Simulation summary

When MnFe5 (P2/m) ((010)-plane biaxial strain: -1%) is calculated with PET-OMat-S (machine-learned potential), the volume per atom is 11.1 Å3/atom.

When Ge2ZrSiO6 (P4/mmm) is calculated with PBEsol, the electron band mass is 0.22 m_0.

When AgAlO2 (P4/mmm) is calculated with PBE+D3(BJ), the ρ_calc is 5.685 g/cm³, the mean NN distance is 2.009 angstrom, the lattice parameter a is 3.630 angstrom, the c-axis lattice parameter is 3.699 angstrom and the average distance from the Ag site to its 8 nearest neighbors is 2.591 angstrom.

We ran PBE on a sheet of TaS2 and found that its work function is 5.94 eV.

We ran PBE on In3GaP4 (Cm) (-1% biaxial strain in the (100) plane) and found that its volume per atom is 24.6 Å3/atom.

We ran EAM (force field) on TaMo (Cmmm) ([100]–[010] shear strain: +3.6%) and found that its lowest zone-center optical phonon frequency (negative if imaginary) is 119.9 cm^-1.

We ran PBE on SrCaTiSnO6 (I-4) and found that its electron band mass is 0.66 m_0.

We ran PBEsol on alpha-PbF2 and found that its volume per atom is 15.7 Å3/atom. Experiment gives it a volume of 15.91 Å³/atom (diffraction).

We ran PBE on MnSi (F-43m) and found that its ρ_calc is 3.468 g/cm³, its mean NN distance is 2.346 angstrom, its lattice parameter a is 5.418 angstrom and its shortest interatomic distance involving Mn is 2.346 angstrom. Experiment gives MnSi (P213) a density of 5.9 g/cm³ (given as specific gravity).

When Sc4Ga3BN8 (Pm) is calculated with PBEsol (remark: doubtful: it includes the strain energy of another functional's geometry), the formation energy per atom is -1.29 eV atom⁻¹.

When CsCoV2O7 (P2/c) is calculated with PBE+U, the maximum local spin moment is 0.000 μ_B.

We ran PBE on MgSiN2 (R3m) and found that its volume per atom is 11.1 Å3/atom.

We ran PBEsol on CuGaCl4 (Cmmm) (at 4 GPa) and found that its first-shell Cu bond distance (max.) is 2.351 angstrom and its change in cell volume is -8.476 %.

We ran LDA (VWN) on ordered In0.2Al0.8N (R-3m) and found that its computed energy gap is 2.75 eV. When In0.2Al0.8N (alloy, P63mc) is measured, the band gap is 4.24 eV (film, along c, 300 K, spectroscopic ellipsometry).

When TaMoGeSi3 (P4mm) is calculated with PET-OMat-S (machine-learned potential) (remark: without LO-TO splitting), the maximum zone-center phonon frequency (no LO-TO splitting) is 361 cm^-1.

We ran PBE+D3(BJ) on alpha-MgCl2 (R-3m) and found that its low-frequency dielectric constant is 5.4.

When ordered Sn0.5Si0.5O2 (C222_1) (under uniaxial strain of +0.8% in the [100] direction) is calculated with PBE, the first-shell Si bond distance (max.) is 1.643 angstrom and the average transverse strain is -0.182 %.

We ran rSCAN on spinel Co2SiO4 and found that its DOS near EF (about ±0.4 eV) is 0.539 states/eV per atom, its spin polarization near the Fermi level is -99.91 % and its maximum local spin moment is 2.675 μ_B. In experiments on Co2SiO4 (olivine, Pnma), the ordered moment is 3.86 μB (single crystal, for Co, 2.5 K, Co1 site (0,0,0), total moment, single-crystal neutron diffraction).

We ran LAK on Sn2Pb3Si3 (P3m1) and found that its volume per atom is 33.2 Å3/atom.

We ran r2SCAN on SiO2 (C2/c) (under uniaxial strain of -1.5% in the [100] direction) and found that its first-shell O bond distance (max.) is 1.616 angstrom.

When Ni4AgCuSn2 (R-3m) (under uniaxial strain of +1.5% in the [0001] direction) is calculated with AM05, the DOS near EF (about ±0.2 eV) is 0.524 states/eV per atom.

We ran PBE on KAg2TaS4 (I-42m) and found that its ρ_calc is 4.474 g/cm³, its mean NN distance is 2.479 angstrom, its lattice parameter a is 6.630 angstrom, its c-axis lattice parameter is 9.525 angstrom and its average distance from the Ta site to its 4 nearest neighbors is 2.297 angstrom.

We ran LDA on Sr4Al2TaNbO12 (I4/mmm) (remark: doubtful: it includes the strain energy of another functional's geometry) and found that its formation energy per atom is -3.60 eV atom⁻¹.

When V9CrO15F5 (Amm2) is calculated with PBE+U, the lattice parameter a is 15.23 angstrom, the b-axis lattice constant is 6.386 angstrom and the c-axis lattice parameter is 6.776 angstrom.